WC run on Ti6NbAl5 (space group #10), 4 GPa finished: DOS within ~0.4 eV of E_F = 0.816 states/eV per atom
WC run on ZrB12 (space group #225) finished: DOS within ~0.4 eV of E_F = 0.101 states/eV per atom
PBEsol run on CoNi7Si2Ge2 (space group Pm), +1% biaxial strain in the (010) plane finished: DOS within ~0.4 eV of E_F = 0.461 states/eV per atom, energy difference ΔE with respect to the unstrained lattice = 1.705 meV/atom, average in-plane stress (σ_xx + σ_yy)/2 (tensile > 0) = 2.482 GPa
r2SCAN+D3(BJ) run on Nb2Mo3Se10 (space group #8), -3.6% biaxial strain parallel to (001), zero out-of-plane strain finished: DOS within ~0.4 eV of E_F = 0.278 states/eV per atom, energy difference ΔE with respect to the unstrained lattice = 25.26 meV/atom, average in-plane stress (σ_xx + σ_yy)/2 (tensile > 0) = -5.996 GPa
r2SCAN+D3(BJ) run on W3VS8 (space group #187) finished: DOS within ~0.4 eV of E_F = 0.103 states/eV per atom, spin polarization near E_F = -49.92 %, largest on-site spin moment = 0.949 Bohr magnetons
r2SCAN run on Pd2Au8InSn (space group #2), biaxially strained by -1.5% in the (001) plane finished: DOS within ~0.4 eV of E_F = 0.309 states/eV per atom, average in-plane stress (σ_xx + σ_yy)/2 (tensile > 0) = -1.510 GPa
PBEsol run on Au6InGe (space group Pmmm) finished: DOS within ~0.4 eV of E_F = 0.338 states/eV per atom, relative energy vs. I4/mmm ordering = 7.563 meV/atom
PBEsol run on Mn3Fe3Co2Ni4 (space group P2/m), on the lattice of Mn3Fe3Pt2Ni4 finished: DOS within ~0.4 eV of E_F = 1.084 states/eV per atom, spin polarization near E_F = -29.22 %, largest on-site spin moment = 3.285 Bohr magnetons
PBEsol run on Sn7S2SeTe4 (space group R3m), on the lattice of Ge7S2SeTe4 finished: DOS within ~0.4 eV of E_F = 0.196 states/eV per atom
LDA run on Nb3W4Mo (space group #139), I4/mmm-ordered, unlike-pair fraction 50% finished: DOS within ~0.4 eV of E_F = 0.528 states/eV per atom
MS0 run on Co6InGa3Al2 (space group #8) finished: DOS within ~0.4 eV of E_F = 0.566 states/eV per atom
HSE06 run on InGa2Sb3As6 (space group #156) finished: DOS within ~0.4 eV of E_F = 0.253 states/eV per atom
r2SCAN run on YFe2Al2 (space group I4/mmm), spins ferromagnetic finished: DOS within ~0.4 eV of E_F = 0.725 states/eV per atom, spin polarization near E_F = -21.05 %, largest on-site spin moment = 2.105 Bohr magnetons
PBEsol run on TiIrSi (space group Pnma), +1% uniaxial strain along [001] finished: DOS within ~0.4 eV of E_F = 0.648 states/eV per atom, energy difference ΔE with respect to the unstrained lattice = 1.328 meV/atom, uniaxial stress (tension positive) = 3.016 GPa
MS-B86bl run on Mg3CdSnO6 (space group R3m) finished: DOS within ~0.4 eV of E_F = 0.277 states/eV per atom
WC run on Cu3AsS4 (space group #42) finished: DOS within ~0.4 eV of E_F = 0.228 states/eV per atom
SOGGA run on MnFe6Ge6 (space group #191) finished: DOS within ~0.4 eV of E_F = 0.770 states/eV per atom, spin polarization near E_F = -39.77 %, largest on-site spin moment = 3.674 Bohr magnetons
PBEsol run on RbLiIrCl6 (space group #162) finished: DOS within ~0.4 eV of E_F = 0.340 states/eV per atom, relative energy vs. P312 ordering = 166.7 meV/atom
HSE03 run on Mn5Ni6Al (space group Immm) finished: DOS within ~0.4 eV of E_F = 0.180 states/eV per atom, spin polarization near E_F = 28.88 %, largest on-site spin moment = 4.013 Bohr magnetons
r2SCAN run on V3Mo13 (space group #38) finished: DOS within ~0.4 eV of E_F = 0.534 states/eV per atom
r2SCAN run on PtRuNiSi3 (space group #6) finished: DOS within ~0.4 eV of E_F = 0.272 states/eV per atom
r2SCAN+D3(BJ) run on VSSe (space group #8), ISPIN = 1 finished: DOS within ~0.4 eV of E_F = 0.698 states/eV per atom, energy relative to the ferromagnetically initialized configuration = 130.9 meV per V atom
r2SCAN run on Nb11Ta (space group Cmmm) finished: DOS within ~0.4 eV of E_F = 1.377 states/eV per atom, VRH shear modulus G = 30.81 GPa, E_Hill = 87.38 GPa, Poisson's ratio from the Hill-averaged bulk and shear moduli = 0.418, speed of sound (longitudinal, polycrystalline) = 4.866 km s⁻¹, aggregate shear-wave velocity V_S = 1.827 km s⁻¹
r2SCAN run on GdCoPbSi2 (space group Fmm2) finished: DOS within ~0.4 eV of E_F = 0.365 states/eV per atom, spin polarization near E_F = -1.87 %, largest on-site spin moment = 6.798 Bohr magnetons
WC run on InZrN2 (space group #227) finished: DOS within ~0.4 eV of E_F = 0.376 states/eV per atom
PBEsol run on Y3Pd4As4 (space group #71) finished: DOS within ~0.4 eV of E_F = 0.407 states/eV per atom
TM run on La5LuSb6 (space group #12) finished: DOS within ~0.4 eV of E_F = 0.186 states/eV per atom
r2SCAN run on Ru12Al2Ge (space group #87) (remark: doubtful: the average over energy may be far from the value at the Fermi level itself, and can even change the other way) finished: DOS within ~0.4 eV of E_F = 1.107 states/eV per atom
r2SCAN run on Sr6TaSe8 (space group #225) finished: DOS within ~0.4 eV of E_F = 0.468 states/eV per atom
PBEsol+SOC run on Fe2B (space group #140), spin-parallel state finished: DOS within ~0.4 eV of E_F = 0.868 states/eV per atom, largest on-site spin moment = 1.708 Bohr magnetons, largest orbital moment magnitude on any atom = 0.039 Bohr magnetons; vs observed: Fe2B (tetragonal CuAl2-type, I4/mcm): ordered moment = 1.9 μB (for Fe)
LAK run on HfZr5C3N3 (space group #8), -3.6% biaxial strain parallel to (001), zero out-of-plane strain finished: DOS within ~0.4 eV of E_F = 0.254 states/eV per atom
PBEsol run on LaIrSi (space group P213), at 2 GPa finished: DOS within ~0.4 eV of E_F = 0.400 states/eV per atom